Calculated properties

When Ag6TiV2F18 (P1) is calculated with PBE+U, the volume per atom is 16 A^3/atom.

When tetragonal InGeSbTe$_4$ (I$\bar{4}$m2, No. 119) is calculated with PBEsol, the ΔH$_f$ is -0.1 eV atom⁻¹.

We ran PBEsol+D3 on calcite-type strontium carbonate and found that its calculated minimum direct band gap is 4.849 eV.

When an isolated sheet of ZrSSe (-0.8% equibiaxial in-plane strain) is calculated with PET-MAD-S 1.6+D3(BJ) (machine-learned potential), the strain energy per atom is 1.441 meV/atom and the average in-plane stress (tensile positive) is -0.724 N/m.

We ran PBEsol on L12 TiCo$_3$ (remark: doubtful) and found that its magnetic moment is 0.6 μ_B/atom.

We ran r2SCAN on cubic Cs$_2$PbF$_6$ (Fm$\bar{3}$m, No. 225) (at 0.5 GPa) (remark: doubtful) and found that its hole effective mass (harmonic mean over directions) is 5.585 mₑ.

We ran optB86b-vdW on trigonal InGa$_3$Se$_3$S (P3m1, No. 156) and found that its hole effective mass (harmonic mean over directions) is 0.236 mₑ.

When Pd6Ge2Si (P-62m) (+2.4% biaxial strain in the (0001) plane) is calculated with PBEsol, the calculated E$_{gap}$ is 0.0 eV.

We ran r2SCAN on rhombohedral CoPt$_2$NiSi$_2$ (R3m, No. 160) (at 3 GPa) and found that its lattice parameter a is 4.066 Å, its c-axis lattice parameter is 17.63 Å, its density is 11.13 g cm⁻³, its mean NN distance is 2.306 Å, its minimum distance from Si to its nearest neighbors is 2.224 Å and its longest Si–neighbour distance in the first coordination sphere is 2.832 Å.

We ran AM05 on monoclinic Pt$_4$GeSi$_3$ (Pm, No. 6) (+1% (001) biaxial strain) and found that its density of states N(E) averaged over approximately E$_F$ ± 0.2 eV is 0.250 states/eV per atom.

We ran PET-OMat-S (machine-learned potential) on hexagonal HCdOCl (P6$_3$mc, No. 186) (uniaxial strain ∥ [11$\bar{2}$0]: +2.4%) and found that its strain energy per atom is 1.540 meV/atom and its uniaxial normal stress (compression negative) is 1.216 GPa.

When orthorhombic Ag$_2$InSn (Cmmm, No. 65) is calculated with r2SCAN, the longest Sn–neighbour distance in the first coordination sphere is 3.155 Å.

When tetragonal FeNi$_3$ (I4/mmm, No. 139) is calculated with CHGNet 0.3.0 (machine-learned potential), the volume per atom is 11 A^3/atom. When FeNi3 (Pm-3m) is measured, the volume is 11.14 Å³/atom (diffraction).

We ran SevenNet-0 (machine-learned potential) on orthorhombic NbNF (Pmn2$_1$, No. 31) and found that its B$_0$ is 129 GPa.

We ran HSE06 on rhombohedral BiMn$_2$ScO$_6$ (R3, No. 146) and found that its calculated E$_{gap}$ is 0.7 eV.

When tetragonal SnPb$_2$S$_3$ (I4/mmm, No. 139) is calculated with PBE, the lattice parameter a is 4.216 Å, the c-axis lattice parameter is 17.88 Å, the density is 6.577 g cm⁻³, the mean NN distance is 2.942 Å, the minimum distance from S to its nearest neighbors is 2.921 Å and the longest S–neighbour distance in the first coordination sphere is 3.054 Å.